DFT results

- Mg₃N₄W (C2/m): HSE volume 12.1 Å³ per atom
- Cd₅S₄SeTeZn (Pm): vdW-DF volume 28.1 Å³ per atom
- Ga₂HfZr₂ (P4/mbm): SevenNet-l3i5 (machine-learned potential) volume 19.9 Å³ per atom
- Cd₆SSeTe₄ (Cm): GGA-PBEsol volume 31.5 Å³ per atom
- GaLuO3 (Cmcm): HSE volume 10.5 Å³ per atom
- ordered Ta₀.₅Nb₀.₅S₂ (I4₁md): HSE volume 20.1 Å³ per atom
- P₃Pd₂Pt₂Sr₂ (I4̄m2): GGA-PBEsol volume 18.4 Å³ per atom
- LiMg3Rh4Zn4 (Cm): PET-MAD-S 1.6 (machine-learned potential) volume 14.2 Å³ per atom
- Hf6C5O (C2/m): SevenNet-0 (machine-learned potential) volume 12.4 Å³ per atom
- Ag₃Ca₄MgSr₄ (P1): PET-OMat-S (machine-learned potential) volume 36.8 Å³ per atom
- BaLaNiO₄ (Cmcm): GGA-PBEsol volume 13.4 Å³ per atom
- MnZn (Pm3̄m): PET-OMat-S (machine-learned potential) volume 13.6 Å³ per atom; vs lab value: volume = 14.47 Å³/atom (diffraction)
- Sn4SeS3Te4 (Cm): LDA (remark: doubtful: it relaxed to a cell whose proportions differ from the given one's by over 8%) volume 26.6 Å³ per atom
- Fe₂O₃ (R3̄c): BEEF-vdW (remark: doubtful: the run may have ended in a false, metastable or unconverged electronic or spin state) volume 8.9 Å³ per atom; vs lab value: volume = 10.06 Å³/atom (diffraction)
- ordered ZrFe₄Si₀.₅Ge₁.₅ (Amm2): HSE (remark: doubtful) volume 14.6 Å³ per atom
- In₃La₂MgSr₂ (R3m): PET-MAD-S 1.6 (machine-learned potential) volume 32.1 Å³ per atom
- GeSi₂ (Pmna): r²SCAN volume 20.9 Å³ per atom
- AgW₃ (Immm): PET-OMat-S (machine-learned potential) volume 16.5 Å³ per atom
- BaO₆SnSrTi (F4̄3m): r²SCAN volume 13.1 Å³ per atom
- Cl₁₀Li₂Pb₃Sn (P1): MACE-MPA-0 (machine-learned potential) (remark: doubtful: it relaxed to a cell whose proportions differ from the given one's by over 8%) volume 30.9 Å³ per atom
- ordered Ta₀.₅Nb₁.₅NiSi₂ (Cm): MACE-MPA-0 (machine-learned potential) volume 14.1 Å³ per atom
- La2Fe2CSi2 (C2/m): r²SCAN volume 17.8 Å³ per atom
- HfZr2TiS8 (C222): GGA-PBEsol volume 22.0 Å³ per atom
- Cd₂S₂Se₂Sn (P1): HSE volume 27.7 Å³ per atom
- Co₂IrRu₂ (Cm): PET-OMat-S (machine-learned potential) volume 12.9 Å³ per atom
- NbPt₂ (Immm): GGA-PBEsol volume 15.5 Å³ per atom; vs lab value: volume = 15.60 Å³/atom (diffraction)
- Al₃GaIn₂Se₆ (Cm): PET-OMAD-S+D3(BJ) (machine-learned potential) volume 24.4 Å³ per atom
- ordered In₀.₄Al₀.₄Ga₀.₂As₀.₈Sb₀.₂ (Imm2): r²SCAN volume 26.2 Å³ per atom
- CaO₈Sr₂V₂ (Cm): r²SCAN volume 13.7 Å³ per atom
- ZrTi3B2 (Cm): HISS volume 13.8 Å³ per atom
- Nb4NiP (P4/mcc): r²SCAN volume 15.6 Å³ per atom
- Sn4BiTe5 (I4/m): PET-MAD-S 1.6 (machine-learned potential) volume 32.9 Å³ per atom